Calculated properties

| formula | symmetry | case | method | remark | result | measured |
|---|---|---|---|---|---|---|
| Ni-In compound Ni5In | C2/m | - | DFT (PBEsol) | - | bulk modulus 192 GPa | - |
| zirconium zinc nitride Zr2ZnN | P6_3/mmc | - | r2SCAN meta-GGA | - | density 6.670 g/cm³; mean distance to the nearest neighbour 2.434 Å; lattice constant a 3.280 Å; lattice constant c 13.99 Å; mean distance from the Zr site to its 3 nearest neighbours 2.262 Å | - |
| Co-Ni-Pt-Ga compound Co4NiPtGa6 | I4/mmm | at 5 GPa | r2SCAN meta-GGA | - | lattice constant a 3.858 Å; lattice constant c 19.16 Å; density 10.57 g/cm³; mean distance to the nearest neighbour 2.472 Å; shortest distance from Ga to its first shell of neighbours 2.443 Å; longest distance from Ga to its first shell of neighbours 3.022 Å | - |
| Ir6Zn3Al2Ga | Immm | - | optB88-vdW | doubtful: it includes the strain energy of another functional's geometry | formation energy -0.50 eV per atom | - |
| SrAuSi | P63/mmc | - | PET-OMat-S (machine-learned potential) | - | elastic constant C44 25.25 GPa; Poisson's ratio (Hill average) 0.296; longitudinal speed of sound in a polycrystal 3.769 km/s; transverse speed of sound in a polycrystal 2.029 km/s; elastic Debye temperature 231.0 K | - |
| BeH2 | I-42d | -3.6% uniaxial strain along [100], other dimensions held | GW (G0W0@HSE06) | - | calculated smallest direct gap 8.940 eV | - |
| Mg-Pd-In compound Mg2Pd3In | R-3m | - | r2SCAN meta-GGA | without LO-TO splitting | highest zone-center phonon frequency 298 cm⁻¹ | - |
| W-Ta-Al compound W2TaAl | P4_2/mmc | - | DFT (PBEsol) | - | shear modulus (Hill average) 132.7 GPa; Young's modulus (Hill average) 336.7 GPa; elastic constant C11 494.6 GPa; elastic constant C12 120.0 GPa; elastic constant C13 124.2 GPa; elastic constant C33 455.2 GPa | - |
| barium cobalt silver carbide Ba2CoAgC | P4/mmm | at 3 GPa | HSE06 hybrid DFT | - | lowest optical phonon at the zone centre (negative if imaginary) 21.94 cm⁻¹ | - |
| Sn3Os2FeNb3Li3 | Imm2 | - | HSE06 hybrid DFT | - | formation energy -0.26 eV per atom | - |
| ordered Ge0.75Sn0.25C | P-6m2 | - | r²SCAN+rVV10 | - | formation energy 1.04 eV per atom | - |
| TeS2 | R-3m | -3% biaxial strain in the (0001) plane | HSE06+D3 | - | volume 24.1 Å³ per atom | - |
| NbRhIr2 | P4/mmm | - | PET-OMAD-S (machine-learned potential) | - | bulk modulus 276 GPa | - |
| Y-Ni-Cu compound YNi3Cu2 | P6/mmm | -0.75% biaxial strain in the (0001) plane | r²SCAN+rVV10 | - | density of states within about 0.2 eV of the Fermi level 0.639 states/eV per atom; energy relative to the unstrained cell 1.353 meV/atom; mean in-plane stress, positive in tension -2.234 GPa | - |
| cubic ZrCaF6 | - | - | PET-MAD-S 1.6 (machine-learned potential) | - | volume 19.4 Å³ per atom | - |
| Mo-Ru-Al-Rh compound Mo2Ru3Al2Rh | Amm2 | - | r2SCAN meta-GGA | - | density of states within about 0.2 eV of the Fermi level 0.496 states/eV per atom | - |
| Cs2SN2 | R-3m | - | BEEF-vdW | without LO-TO splitting | highest zone-center phonon frequency 2252 cm⁻¹ | - |
| VTa2SiC4 | P3m1 | - | SCAN | - | density of states within about 0.2 eV of the Fermi level 0.510 states/eV per atom | - |
| manganese nitride Mn6N | P-31m | +0.8% biaxial strain in the (0001) plane | r2SCAN meta-GGA | - | volume 9.9 Å³ per atom | - |
| Nb4Au | C2/m | - | MACE-MPA-0 (machine-learned potential) | - | volume 18.0 Å³ per atom | - |
| Co2AsPO8 | P-1 | - | rVV10 | doubtful | hole mass (harmonic mean over directions) 4.417 m_e | - |
| Ac2AlInTe4 | Pm | - | r2SCAN meta-GGA | - | hole mass (harmonic mean over directions) 0.320 m_e; highest zone-centre vibration of the computed cell 275.9 cm⁻¹; energy of mixing from AcAlTe2 and AcInTe2 in the P21/m structure 7.797 meV/atom | - |
| sodium lithium calcium phosphide Na2Li2CaP2 | R-3m | - | AK13 | - | mean electron effective mass 0.66 electron masses | - |
| Na6OSe2 | P-3m1 | on the lattice of Na6OTe2 | PBEsol+D3(BJ) | doubtful | mean electronic relative permittivity 4.865; long-wavelength refractive index (mean over directions) 2.206 | - |
| zinc lead phosphide ZnPbP2 | I-42d | +3% biaxial strain in the (001) plane, other dimensions held | DFT (PBEsol) | without LO-TO splitting | highest zone-center phonon frequency 302 cm⁻¹ | - |
| Zn4Mg2S2TeSe3 | C2 | - | r2SCAN meta-GGA | - | mean electron effective mass 0.18 electron masses | - |
| Si5C4Ge | I-4 | - | r2SCAN meta-GGA | - | lowest optical phonon at the zone centre (negative if imaginary) 233.7 cm⁻¹; mean lattice thermal conductivity at 300 K 100.8 W/(m K); lattice thermal conductivity across the c axis at 300 K 100.1 W/(m K); lattice thermal conductivity along the c axis at 300 K 102.1 W/(m K); mean lattice thermal conductivity at 300 K with a single isotope of each element 115.3 W/(m K) | - |
| Ta-Cu-Ga compound TaCuGa2 | P4/mmm | - | PET-OMAD-S (machine-learned potential) | - | formation energy -0.21 eV per atom | - |
| lead nickel fluoride Pb2NiF6 | P-3 | - | BEEF-vdW | - | volume 14.6 Å³ per atom | - |
| calcium silver aluminum germanide CaAgAl4Ge2 | R-3m | - | r2SCAN meta-GGA | - | density 4.086 g/cm³; mean distance to the nearest neighbour 2.634 Å; lattice constant a 4.189 Å; lattice constant c 32.18 Å; mean distance from the Ag site to its 8 nearest neighbours 2.597 Å | - |
| ordered Si0.5Ge0.5 | Imm2 | at 2 GPa | DFT (PBEsol) | - | calculated band gap 0.00 eV | Si0.5Ge0.5 (alloy, amorphous): optical gap 1.45 eV (film, hydrogenated a-Si,Ge:H, about 50 at.% Ge, glow discharge, Tauc plot) |
| half-Heusler IrTaGe | - | +2.4% biaxial strain in the (110) plane, other dimensions held | DD-PBE0 | - | calculated band gap 1.17 eV | unstrained IrTaGe (cubic half-Heusler (LiAlSi-type), F-43m): band gap 1.64 eV (ceramic, 300 K, UV-vis diffuse reflectance) |